Simulation summary

Crystal & Space group & Case & Functional & Remark & Result & lab value \\
\hline
zinc-blende MgSe & F-43m & (110) surface, 4.2 Å film & DFT (r2SCAN) & - & ⟨dNN⟩ 2.487 Å; film thickness (nucleus to nucleus) 2.398 Å; shortest interatomic distance 2.487 Å & - \\
CaF2-type NiSi₂ & - & Bi_Si defect, 12.5% Bi & DFT (PBE) & - & DOS near EF (about ±0.4 eV) 0.368 states/eV per atom & - \\
ordered HfSe₀.₅S₀.₅Te & - & isolated sheet & hybrid DFT (HSE06) & doubtful: it includes the strain energy of another functional's geometry & alloy formation energy referenced to the corresponding HfSeTe and HfSTe sheets -2.890 meV/atom & - \\
TaAlO₄ (010) & C2/c & 15.0 Å film & DFT (PBE) & - & E_vac − E_VBM 7.0 eV & - \\
zinc-blende InP & F-43m & (110) surface, 6.3 Å film & PBE+D3(BJ) & - & E_vac − E_VBM 5.2 eV & ionisation energy 5.69 eV (zincblende, (110) face, 300 K, photoemission) \\
GaIn₂P₂As (112̄0) & P3m1 & 8.2 Å film & DFT (PBE) & - & electron affinity 3.9 eV & - \\
ZnK₄P₂ & R3̄m & - & PET-OMat-S (machine-learned potential) & - & mean atomic volume 35 Å3/atom & volume 34.53 Å³/atom (diffraction) \\
KNaNiF6 & F-43m & - & PET-MAD-S 1.6 (machine-learned potential) & doubtful: the cell and its end members may not have kept one structure & alloy formation enthalpy from the Fm3̄m parent compounds K₂NiF₆ and Na₂NiF₆ 12.83 meV/atom & - \\